GaNiU [P$\bar{6}$2m]
functional: DFT (LDA)
remark: doubtful: it includes the strain energy of another functional's geometry
formation energy: -0.21 eV per atom

ordered Cd$_{0.5}$Zn$_{0.5}$Se [P3m1]
functional: DFT (r2SCAN)
formation energy: -0.77 eV per atom

YGaCl6 [R-3]
functional: SevenNet-0 (machine-learned potential)
formation energy: -1.69 eV per atom

HfTiSSe3 [Pm]
functional: r2SCAN+rVV10
formation energy: -1.49 eV per atom

Al$_6$CoNiPt$_2$ [P3m1]
functional: DFT-PBEsol
formation energy: -0.75 eV per atom

CuZr$_2$ [I4/mmm]
functional: DFT (r2SCAN)
formation energy: -0.14 eV per atom
lab value: formation enthalpy -33 kJ/mol, or -0.114 eV per atom (by calorimetry)

Fe$_2$Pu [P6$_3$/mmc]
functional: DFT-PBEsol
remark: doubtful: the cells may be in different spin or electronic states, so their differences needn't come from the stated change
formation energy: -0.01 eV per atom
lab value: Fe2Pu (ζ): formation enthalpy -27.3 kJ/mol

CrB [P6$_3$/mmc]
functional: MS0
formation energy: 0.37 eV per atom
lab value: CrB (orthorhombic, Cmcm): formation enthalpy -75.4 kJ/mol, or -0.391 eV/atom